Relaxed structures from a DFT study of GaN (P63mc) with Ti on 6.25% of the Ga sites (2.7×10²¹ cm⁻³); periodic array of neutral dopants, at the undoped r2SCAN lattice

They can include metastable forms, forms that only their symmetry keeps from distorting, and reference structures, such as a clean host or a free molecule. Many lattices were held, and may come from another functional.

A doped cell (15 Ga, 16 N and 1 Ti atoms, net moment 0.9 μB), relaxed in r2SCAN on the undoped crystal's lattice:
32
Lattice="3.1839 -5.5146 0 -3.1839 -5.5146 0 0 0 -10.3689" pbc="T T T"
Ga 0.001 -9.191 -10.366
N -0.003 -9.189 -8.402
N -1.601 -6.432 -8.423
N 1.595 -6.435 -8.426
N -0.006 -3.669 -8.423
Ga -0.003 -7.336 -7.798
Ga -1.586 -4.599 -7.792
Ga 1.576 -4.601 -7.798
Ga -0.004 -1.836 -7.777
N -0.014 -7.316 -5.85
N -1.559 -4.615 -5.832
N 1.553 -4.602 -5.85
N -0.01 -1.833 -5.82
Ti 0.01 -9.197 -5.229
Ga -1.596 -6.436 -5.174
Ga 1.58 -6.427 -5.185
Ga 0 -3.672 -5.174
N 0.015 -9.2 -3.211
N -1.584 -6.44 -3.225
N 1.594 -6.435 -3.235
N 0.009 -3.68 -3.225
Ga 0.009 -7.359 -2.585
Ga -1.579 -4.603 -2.575
Ga 1.602 -4.6 -2.585
Ga 0.003 -1.84 -2.594
N 0 -7.353 -0.632
N -1.59 -4.597 -0.629
N 1.592 -4.596 -0.632
N 0 -1.838 -0.645
Ga -1.595 -6.436 -0.005
Ga 1.595 -6.435 -0.006
Ga 0.001 -3.673 -0.005
